Computed values

According to HSE06+D3, LaF2 (P63/mmc) has a volume of 16.5 Å³/atom.
At the a learned potential, on a structure that the potential relaxed and DFT didn't level, Sr3GeN2 (P4/mbm) shows a volume by a learned potential, on a structure that it relaxed and DFT didn't of 21.61 Å³ per atom, a formation energy by a learned potential, on a structure that it relaxed and DFT didn't of -0.661 eV per atom and an energy above rivals by a learned potential, on a structure that it relaxed and DFT didn't of 51 meV per atom.
According to DFT-r2SCAN, MgAs2O6 (P-31m) (temperature: 300) has a lattice thermal conductivity in its best direction at 300 K by the Boltzmann equation in r2SCAN of 24.78 W/(m K), a mean lattice thermal conductivity with one isotope of each element at 300 K by the Boltzmann equation in r2SCAN of 19.82 W/(m K), a share of the heat-carrying phonons' scattering that is by four-phonon collisions at 300 K by the Boltzmann equation in r2SCAN of 3.9 %, a free path beyond which half of the heat is carried at 300 K by the Boltzmann equation in r2SCAN of 45.2 nm, a lattice thermal conductivity along a at 300 K by the Boltzmann equation in r2SCAN of 24.78 W/(m K) and a lattice thermal conductivity along b at 300 K by the Boltzmann equation in r2SCAN of 24.78 W/(m K).
According to DFT-r2SCAN, the (112) face of Ni2PrB2C (I4/mmm) (no spin) has a surface energy of 1.44 J/m2.
At the RPBE level, AlAsO4 (I41md) (compare: structure) shows a volume in RPBE of 9.59 Å³ per atom and a formation energy in RPBE of -1.687 eV per atom. Measurements on AlAsO4 (P3121) find a volume of 13.68 Å³/atom (diffraction) and a formation enthalpy of -1431.1 kJ/mol (298.15 K).
At the DFT-r2SCAN level, the (210) face of ordered Hg0.75Cd0.25O (P-43m) shows a surface energy of 0.50 J/m2.
At the DFT-r2SCAN level, Sc3Mg10N2 (R-3m) shows a volume of 19.8 Å³/atom.
At the DFT-r2SCAN level, MoTiC2 (P63/mmc) shows a volume of 10.1 Å³/atom.